Simulation summary

[r²SCAN+U] orthorhombic Mo2NiO6 (Pbcn): net magnetization = 0.00 μB/atom
[r2SCAN] tetragonal Cu2TlS2 (I4/mmm): ΔE_f = -0.35 eV per atom
[r²SCAN+U] cubic Mn2Bi2O7 (Fd-3m): mass density = 8.13 g/cm3, decomposition energy ΔE_d (compound minus competing phases) = 60 meV atom⁻¹
[r²SCAN+rVV10] KH2PO4 (Cc): net magnetization = 0.00 μB/atom
[r2SCAN] orthorhombic Sr2NaO (Cmme): calculated band gap = 0.00 eV
[r2SCAN] monoclinic SnNa2TeO6 (P21/c): average volume per atom = 11.4 A^3/atom [experimental value: volume = 11.35 Å³/atom (diffraction)]
[r2SCAN] orthorhombic LiGeIrO4 (Imma): mass density = 7.42 g/cm3, decomposition energy ΔE_d (compound minus competing phases) = 50 meV atom⁻¹, atomization energy per atom = 4.98 eV per atom
[HSE06] rhombohedral Au3SBr (R3m): calculated lowest direct bandgap = 2.91 eV